First-principles data

formula & symmetry & observed & method & mean atomic volume [Å³/atom] \\
\hline
beta-tin-type InSb & I-4m2 & InSb (F-43m): volume = 33.85 Å³/atom (diffraction) & SevenNet-0 (machine-learned potential) & 28.6 \\